With HSE06, we obtain for ordered Sc0.5Al0.5N (P4/mmm, no. 123) (at 3 GPa) a unit-cell parameter a of 3.031 Å, a c-axis lattice parameter of 4.294 Å, a mass density of 4.207 g/cm³, an avg. NN distance r_NN of 2.143 Å, a shortest Sc–X distance (X in the first shell) of 2.143 Å and a distance from Sc to its farthest first-shell neighbor of 2.147 Å. With r2SCAN+D3(BJ), we obtain for Au2BrI (P-421m) a unit-cell parameter a of 4.243 Å, a c-axis lattice parameter of 13.26 Å, a mass density of 8.358 g/cm³, an avg. NN distance r_NN of 2.519 Å, a shortest Au–X distance (X in the first shell) of 2.488 Å and a distance from Au to its farthest first-shell neighbor of 2.612 Å. Calculations on YPdGe2 (R-3m, no. 166) with r²SCAN yield a unit-cell parameter a of 4.165 Å, a c-axis lattice parameter of 15.37 Å, a mass density of 7.349 g/cm³ and an avg. NN distance r_NN of 2.653 Å. Calculations on GaCl3 (R-3, no. 148) (at 3 GPa) with r2SCAN+D3(BJ) yield a unit-cell parameter a of 5.882 Å, a c-axis lattice parameter of 16.54 Å, a mass density of 3.539 g/cm³, an avg. NN distance r_NN of 2.345 Å and a ⟨d_NN⟩ (Ga site, 6-fold coordination) of 2.346 Å. In experiments on GaCl3 (triclinic, P-1) at ambient pressure, the density is 2.47 g/cm³. Calculations on Si3C (P-3m1, no. 164) (under uniaxial strain of +2% in the [11-20] direction) with r²SCAN yield a unit-cell parameter a of 3.409 Å, a c-axis lattice parameter of 11.70 Å, a mass density of 2.683 g/cm³, an avg. NN distance r_NN of 2.023 Å, a shortest C–X distance (X in the first shell) of 1.914 Å and a distance from C to its farthest first-shell neighbor of 2.066 Å. With r²SCAN, we obtain for epsilon-TaN (P-62m, no. 189) (biaxial ε_∥ = +0.8%, (0001) plane) a unit-cell parameter a of 5.243 Å, a c-axis lattice parameter of 2.899 Å, a mass density of 14.07 g/cm³, an avg. NN distance r_NN of 2.092 Å, a shortest Ta–X distance (X in the first shell) of 2.052 Å and a distance from Ta to its farthest first-shell neighbor of 2.172 Å. Experimentally, unstrained TaN (hexagonal, P-62m) has a density of 14.36 g/cm³ (theoretical density). Experimentally, unstrained TaN (ε, hexagonal, P-62m) has a = 5.191, c = 2.906 Å. With r²SCAN, we obtain for MgCd2Hg2Te5 (R3m, no. 160) (biaxial ε_∥ = -1%, (0001) plane) a unit-cell parameter a of 4.589 Å, a c-axis lattice parameter of 56.98 Å, a mass density of 6.176 g/cm³, an avg. NN distance r_NN of 2.818 Å, a shortest Te–X distance (X in the first shell) of 2.792 Å and a distance from Te to its farthest first-shell neighbor of 2.847 Å. With r²SCAN, we obtain for Zr4SnC2Se (P-6m2, no. 187) a unit-cell parameter a of 3.431 Å, a c-axis lattice parameter of 13.61 Å, a mass density of 7.024 g/cm³ and an avg. NN distance r_NN of 2.483 Å. With r²SCAN, we obtain for NiCuAg3 (Cm) (at 8 GPa) a unit-cell parameter a of 8.456 Å, a b-axis lattice constant of 3.835 Å, a c-axis lattice parameter of 5.930 Å, a mass density of 10.62 g/cm³, an avg. NN distance r_NN of 2.630 Å and a shortest Ni–X distance (X in the first shell) of 2.624 Å. Calculations on CsAsH2 (Cm, no. 8) with PBEsol yield a unit-cell parameter a of 6.939 Å, a b-axis lattice constant of 6.339 Å, a c-axis lattice parameter of 4.246 Å, a mass density of 3.732 g/cm³, an avg. NN distance r_NN of 1.955 Å and an angle between the a and c axes of the conventional cell of 91.01 degrees. With r2SCAN+rVV10, we obtain for W3Se2Te4 (P-6m2, no. 187) (under uniaxial strain of -2.4% in the [0001] direction) a unit-cell parameter a of 3.456 Å, a c-axis lattice parameter of 21.02 Å, a mass density of 9.315 g/cm³, an avg. NN distance r_NN of 2.659 Å, a shortest Te–X distance (X in the first shell) of 2.706 Å and a distance from Te to its farthest first-shell neighbor of 2.706 Å. With r²SCAN, we obtain for Sc2SSe2 (Immm, no. 71) a unit-cell parameter a of 3.738 Å, a b-axis lattice constant of 5.403 Å, a c-axis lattice parameter of 11.53 Å, a mass density of 3.993 g/cm³ and an avg. NN distance r_NN of 2.633 Å. With r²SCAN, we obtain for LiScTe2 (R-3m, no. 166) a unit-cell parameter a of 4.165 Å, a c-axis lattice parameter of 20.91 Å, a mass density of 4.870 g/cm³ and an avg. NN distance r_NN of 2.955 Å. With r²SCAN, we obtain for InAlAsSb (Pmm2, no. 25) (biaxial ε_∥ = -2.4%, (100) plane) a unit-cell parameter a of 4.377 Å, a b-axis lattice constant of 4.248 Å, a c-axis lattice parameter of 5.988 Å, a mass density of 5.048 g/cm³, an avg. NN distance r_NN of 2.566 Å and a shortest As–X distance (X in the first shell) of 2.510 Å. Calculations on LiSrAs (P4/nmm, no. 129) with HSE06 yield a unit-cell parameter a of 4.467 Å, a c-axis lattice parameter of 7.005 Å, a mass density of 4.027 g/cm³, an avg. NN distance r_NN of 2.862 Å and a mean nearest-neighbour (NN) distance of lithium for a coordination number of 4 of 2.708 Å. With r²SCAN, we obtain for ZnHfN2 (P3m1) a unit-cell parameter a of 3.239 Å, a c-axis lattice parameter of 5.280 Å, a mass density of 9.411 g/cm³ and an avg. NN distance r_NN of 2.029 Å. With r²SCAN, we obtain for Sn2GeSi (Pmm2) a unit-cell parameter a of 4.241 Å, a b-axis lattice constant of 4.297 Å, a c-axis lattice parameter of 6.114 Å, a mass density of 5.040 g/cm³, an avg. NN distance r_NN of 2.558 Å and a shortest Sn–X distance (X in the first shell) of 2.607 Å. Calculations on Rh2In2Sn (P-3m1, no. 164) with r²SCAN yield a unit-cell parameter a of 4.459 Å, a c-axis lattice parameter of 5.551 Å, a mass density of 9.628 g/cm³ and an avg. NN distance r_NN of 2.718 Å. Calculations on SrPbHf2O6 (Imm2, no. 44) with r²SCAN yield a unit-cell parameter a of 5.807 Å, a b-axis lattice constant of 8.144 Å, a c-axis lattice parameter of 5.838 Å, a mass density of 8.995 g/cm³, an avg. NN distance r_NN of 2.172 Å and a shortest Pb–X distance (X in the first shell) of 2.596 Å. Calculations on CaMgAl (P-62m, no. 189) with r²SCAN yield a unit-cell parameter a of 7.938 Å, a c-axis lattice parameter of 4.241 Å, a mass density of 1.967 g/cm³ and an avg. NN distance r_NN of 3.029 Å. With r²SCAN, we obtain for Nb2Ni (I4/mcm, no. 140) a unit-cell parameter a of 6.205 Å, a c-axis lattice parameter of 4.855 Å, a mass density of 8.689 g/cm³ and an avg. NN distance r_NN of 2.565 Å. With r2SCAN+D3(BJ), we obtain for Sn2ZrS3Se3 (P3m1, no. 156) (at 2 GPa) a unit-cell parameter a of 3.707 Å, a c-axis lattice parameter of 17.45 Å, a mass density of 5.290 g/cm³ and an avg. NN distance r_NN of 2.615 Å. Calculations on zincblende CuI (at 1 GPa) with PBEsol yield a unit-cell parameter a of 5.900 Å, a mass density of 6.160 g/cm³, an avg. NN distance r_NN of 2.555 Å, a shortest I–X distance (X in the first shell) of 2.555 Å, a distance from I to its farthest first-shell neighbor of 2.555 Å and a volume strain ε_V of -1.843 %. Experiment gives CuI (cubic, F-43m) at ambient pressure a density of 5.62 g/cm³. Experiment gives CuI (α (zincblende), F-43m) at ambient pressure a = 6.15 Å (high-temperature phase, stable 440-602 C, high-temperature X-ray diffraction). With r²SCAN, we obtain for SrMgScPt2 (F222) a unit-cell parameter a of 6.146 Å, a b-axis lattice constant of 6.147 Å, a c-axis lattice parameter of 11.85 Å, a mass density of 8.121 g/cm³, an avg. NN distance r_NN of 2.832 Å and a mean nearest-neighbour (NN) distance of scandium for a coordination number of 4 of 2.706 Å. With r²SCAN, we obtain for Na2TlNbO4 (I-42m, no. 121) (biaxial ε_∥ = -1%, (001) plane) a unit-cell parameter a of 5.826 Å, a c-axis lattice parameter of 7.764 Å, a mass density of 5.132 g/cm³, an avg. NN distance r_NN of 2.087 Å, a shortest Na–X distance (X in the first shell) of 2.303 Å and a distance from Na to its farthest first-shell neighbor of 2.303 Å. Calculations on NbMoN2 (Pnnm, no. 58) with PBEsol yield a unit-cell parameter a of 4.933 Å, a b-axis lattice constant of 5.716 Å, a c-axis lattice parameter of 2.890 Å, a mass density of 8.839 g/cm³ and an avg. NN distance r_NN of 2.182 Å. With HSE06, we obtain for double perovskite Sr2AlTaO6 (Fm-3m) (at 2 GPa) a unit-cell parameter a of 7.758 Å, a mass density of 6.817 g/cm³, an avg. NN distance r_NN of 2.080 Å, a shortest Al–X distance (X in the first shell) of 1.907 Å, a distance from Al to its farthest first-shell neighbor of 1.907 Å and a volume strain ε_V of -1.034 %. Experimentally, Sr2AlTaO6 (Fm-3m) at ambient pressure has a = 7.795 Å (polycrystal). Calculations on Hf2SnSSe5 (Cm, no. 8) with r2SCAN+D3(BJ) yield a unit-cell parameter a of 6.539 Å, a b-axis lattice constant of 11.26 Å, a c-axis lattice parameter of 6.233 Å, a mass density of 6.535 g/cm³, an avg. NN distance r_NN of 2.620 Å and an angle between the a and c axes of the conventional cell of 90.43 degrees. With HSE06, we obtain for Na2MgPbSe4 (I-4, no. 82) (at 1 GPa) a unit-cell parameter a of 6.877 Å, a c-axis lattice parameter of 9.838 Å, a mass density of 4.236 g/cm³, an avg. NN distance r_NN of 2.639 Å and a ⟨d_NN⟩ (Pb site, 4-fold coordination) of 2.609 Å. With r²SCAN, we obtain for CaPdAg4 (F-43m, no. 216) (biaxial ε_∥ = -0.5%, (111) plane) a unit-cell parameter a of 7.710 Å, a mass density of 8.375 g/cm³, an avg. NN distance r_NN of 2.871 Å, a shortest Ca–X distance (X in the first shell) of 3.187 Å, a distance from Ca to its farthest first-shell neighbor of 3.360 Å and a strain along the (111) plane normal of 0.465 %. With r²SCAN, we obtain for B11 TiAu a unit-cell parameter a of 3.325 Å, a c-axis lattice parameter of 6.088 Å, a mass density of 12.08 g/cm³ and an avg. NN distance r_NN of 2.720 Å. As measured, it has a = 3.33 Å (TiCu type (B11), room-temperature phase). With r²SCAN, we obtain for Fr6H2BrCl3 (Cm, no. 8) (biaxial ε_∥ = -3%, (100) plane) a unit-cell parameter a of 26.61 Å, a b-axis lattice constant of 4.794 Å, a c-axis lattice parameter of 8.308 Å, a mass density of 5.035 g/cm³, an avg. NN distance r_NN of 3.424 Å and a shortest Cl–X distance (X in the first shell) of 3.524 Å.